Simulation summary

formula, symmetry, system, theory, remark, result, measured
CaMg, R-3m, C2/m configuration, DFT (PBE), -, lattice constant c 18.01 Å; density 1.622 g/cm³; mean distance to the nearest neighbour 3.496 Å, -
Ge4Se3Te, Pm, "(001) plane strained biaxially by -3.6%, remaining dimensions unchanged", DFT-LDA, doubtful: it relaxed to a cell whose proportions differ from the given one's by over 8%, calculated band gap 0.00 eV, -
SiSn, R3m, "(0001) plane strained biaxially by -1.5%, remaining dimensions unchanged", DFT (PBE), -, calculated band gap 0.00 eV, -
TiSiO4, I-4, -, MACE-MPA-0 (machine-learned potential), -, elastic constant C11 46.65 GPa; elastic constant C12 -20.12 GPa; elastic constant C13 9.13 GPa; elastic constant C33 48.22 GPa; elastic constant C44 -0.04 GPa, -
MgZn5O6, P3m1, -1.5% uniaxial strain parallel to [1-100], rigid-ion Morse (force field), -, volume 11.7 Å³ per atom, -
MgHgZn2, Fm-3m, -, DFT (PBE), -, volume 17.6 Å³ per atom, -
LaNiGa2, Cmmm, under an applied pressure of 6 GPa, DFT (PBEsol), -, density of states within about 0.2 eV of the Fermi level 0.708 states/eV per atom, -
BN, F-43m, -1.5% uniaxial strain parallel to [111], GFN1-xTB (tight binding), -, volume 5.8 Å³ per atom, unstrained BN (F-43m): volume 5.91 Å³/atom (diffraction)
HfZrMo4N6, R3, "+1.6% biaxial strain in the (0001) plane, other dimensions held", DFT (PBE), -, mean distance to the nearest neighbour 2.226 Å; shortest distance from Mo to its first shell of neighbours 2.213 Å; longest distance from Mo to its first shell of neighbours 2.271 Å, -
rhombohedral Al4C3, -, +3.6% biaxial strain parallel to (11-20), DFT (PBE), -, calculated band gap 1.00 eV, unstrained Al4C3 (R-3m): band gap 3.0 eV (approximate value)
HfPtTe4, P2/m, -, r2SCAN+rVV10, doubtful: it includes the strain energy of another functional's geometry, formation energy -0.58 eV per atom, -
In8P7Sb, Cm, -, PET-OMat-S (machine-learned potential), without LO-TO splitting, highest zone-center phonon frequency 311 cm⁻¹, -